First-principles data

| crystal | symmetry | case | functional | remark | result | observed |
|---|---|---|---|---|---|---|
| tetragonal CuZnS2(1 0 1) slab | P-4m2 | - | DFT-r2SCAN | - | surface energy γ 0.61 J/m^2 | - |
| GaAs (dopant: Ge, doping level: 1×10¹³/cm³, strain: −0.31%) | - | - | effective-mass theory with HSE06 parameters and dopant level | the next with an even envelope | energy difference between the ground state and the next level 12.4 meV | - |
| beryllium-doped GaAs with a dopant concentration of 10^16.4 cm⁻³, annealed at 400 °C after growth at 500 °C, an anion share of 0.8 and a hydrogen partial pressure of 10^−1 bar | - | - | Our DFT code (r2SCAN) | - | log10 of the hole concentration in cm⁻³ 16.39; μ − μ_sat -1.01 eV | - |
| orthorhombic beryllium silicon nitride | Pna21 | - | r2SCAN+rVV10 | - | calculated band gap Eg 5.75 eV | - |
| trigonal LuTe2 | P-3m1 | - | r2SCAN+rVV10 | - | net magnetization 0.00 Bohr magnetons per atom | - |
| triclinic BaAg4S3 | P1 | - | r2SCAN+rVV10 | - | E_f -0.69 eV per atom | - |
| rhombohedral Ca2AsCl | R-3m | H_i | r2SCAN+rVV10, against HSE06's band edges | - | EC − ED 1.32 eV; defect acceptor level above the valence band edge 0.73 eV; depth of the defect's deepest level from the nearer band edge 0.73 eV | - |
| β-tin selenide | Cmcm | - | r2SCAN+rVV10 | - | volume 26.4 Å3/atom | SnSe (Fm-3m): volume 27.27 Å³/atom (diffraction) |
| H–Si(O)(O)–O–Si–F dimer under a strain of +0.5% | - | - | VASP (PBE, half hole) | - | ΔEB(Si 2p) of the right atom 2.11 eV | - |
| rhombohedral Sr13Ti12GeO39 | R-3 | - | DFT-r2SCAN | - | volume 11.8 Å3/atom | - |
| orthorhombic LaNi4Cd | Cmmm | - | DFT-r2SCAN | - | volume 15.7 Å3/atom | - |
| tetragonal Zr2Au | I4/mmm | - | r2SCAN+rVV10 | - | net magnetization 0.00 Bohr magnetons per atom | - |